First-principles data

According to PET-OMAD-S+D3(BJ) (machine-learned potential), AgCuGa2S2Te2 (space group C2) (keeping the AgCuIn2S2Te2 lattice) (remark: without LO-TO splitting) has a highest optical phonon frequency at Γ of 266 1/cm.
At the HSE06 level, AgNi2VS4 (space group P-42m) (remark: without LO-TO splitting) shows a highest optical phonon frequency at Γ of 451 1/cm.
According to PET-MAD-S 1.6 (machine-learned potential), BaCaZn (space group P4/mmm) (remark: without LO-TO splitting) has a highest optical phonon frequency at Γ of 161 1/cm.
At the PBEsol level, β-magnesium silver antimonide (under biaxial strain of +2.25% in the (100) plane) (remark: without LO-TO splitting) shows a highest optical phonon frequency at Γ of 195 1/cm.
According to r²SCAN+D3(BJ)-ATM, Cs2TeO4 (space group I-42m) (remark: without LO-TO splitting) has a highest optical phonon frequency at Γ of 792 1/cm.
According to PET-OMat-S (machine-learned potential), Ti2NiAl3 (space group P3m1) (on the lattice of Ti2AgAl3) (remark: without LO-TO splitting) has a highest optical phonon frequency at Γ of 250 1/cm.
According to MACE-MPA-0+D3(BJ) (machine-learned potential), Ba2LuPO6 (space group Fm-3m) (remark: without LO-TO splitting) has a highest optical phonon frequency at Γ of 666 1/cm.
At the r2SCAN level, In3AlP3N (space group Pmm2) (remark: without LO-TO splitting) shows a highest optical phonon frequency at Γ of 488 1/cm.
At the r²SCAN+D3(BJ) level, AsP3O4F4 (space group P1) (remark: without LO-TO splitting) shows a highest optical phonon frequency at Γ of 931 1/cm.
According to PBEsol, MgZnCuInS4 (space group I-4) (+2.25% [001]/[110] shear strain) (remark: without LO-TO splitting) has a highest optical phonon frequency at Γ of 350 1/cm.
Experiment gives SiO2 (rutile (stishovite), P42/mnm) a highest zone-centre phonon of 967 cm⁻¹ (Raman scattering). At the r2SCAN level, silica (space group I4/m) (remark: without LO-TO splitting) shows a highest optical phonon frequency at Γ of 985 1/cm.
According to r2SCAN, RuCu3Al4 (space group P4/mmm) (remark: without LO-TO splitting) has a highest optical phonon frequency at Γ of 420 1/cm.
At the PET-OMat-S (machine-learned potential) level, TaVMoRh (space group F-43m) (remark: without LO-TO splitting) shows a highest optical phonon frequency at Γ of 221 1/cm.
According to PBEsol, Mo2IrRh (space group P4/mmm) (remark: without LO-TO splitting) has a highest optical phonon frequency at Γ of 205 1/cm.
At the r2SCAN level, NaAlS2 (space group C2) (remark: without LO-TO splitting) shows a highest optical phonon frequency at Γ of 527 1/cm.
At the PBEsol level, MgHg4Se5 (space group R3m) (remark: without LO-TO splitting) shows a highest optical phonon frequency at Γ of 279 1/cm.
At the r2SCAN level, In4N2PAs (space group P3m1) (remark: without LO-TO splitting) shows a highest optical phonon frequency at Γ of 530 1/cm.
According to PBEsol, SrMgPtGe2 (space group I-4m2) (under biaxial strain of +0.75% in the (001) plane) (remark: without LO-TO splitting) has a highest optical phonon frequency at Γ of 284 1/cm.
According to HSE06, Ba2WO4 (space group I4/mmm) (remark: without LO-TO splitting) has a highest optical phonon frequency at Γ of 630 1/cm.
According to PBEsol, SnZrBr6 (space group R-3) (remark: without LO-TO splitting) has a highest optical phonon frequency at Γ of 197 1/cm.
At the HSE06 level, Ca2Pt3Rh (space group R-3m) (remark: without LO-TO splitting) shows a highest optical phonon frequency at Γ of 236 1/cm.
At the PBEsol level, Zr2N2Te (space group P6_3/mmc) (under biaxial strain of +2% in the (0001) plane) (remark: without LO-TO splitting) shows a highest optical phonon frequency at Γ of 599 1/cm.
According to r2SCAN, Ga5AlSb6 (space group C222) (remark: without LO-TO splitting) has a highest optical phonon frequency at Γ of 316 1/cm.
According to PET-OMAD-S (machine-learned potential), ZrInAl2 (space group P4/mmm) (remark: without LO-TO splitting) has a highest optical phonon frequency at Γ of 284 1/cm.
According to r²SCAN+rVV10, BaSrGe4As4 (space group P2/m) (remark: without LO-TO splitting) has a highest optical phonon frequency at Γ of 219 1/cm.
According to r2SCAN, MgSn2O5 (space group Cmcm) (remark: without LO-TO splitting) has a highest optical phonon frequency at Γ of 754 1/cm.
At the BEEF-vdW level, LiIrSe2 (space group R-3m) (keeping the LiIrS2 lattice) (remark: doubtful: the result may have an error that comes from the set-up or the analysis; without LO-TO splitting) shows a highest optical phonon frequency at Γ of 308 1/cm.
At the PBEsol level, Mg2Cd3Te5 (space group R3m) (under biaxial strain of -3% in the (10-10) plane) (remark: without LO-TO splitting) shows a highest optical phonon frequency at Γ of 278 1/cm.
According to PBEsol, BaSrMgTeO6 (space group Cm) (remark: without LO-TO splitting) has a highest optical phonon frequency at Γ of 734 1/cm.
According to HSE06, Ag2IrCuAl2 (space group F222) (remark: without LO-TO splitting) has a highest optical phonon frequency at Γ of 387 1/cm.
At the r2SCAN level, CdGa4Bi4Se (space group R3m) (remark: without LO-TO splitting) shows a highest optical phonon frequency at Γ of 223 1/cm.
According to CHGNet 0.3.0 (machine-learned potential), Sr2Mn2OTe2F2 (space group I4/mmm) (remark: without LO-TO splitting) has a highest optical phonon frequency at Γ of 302 1/cm.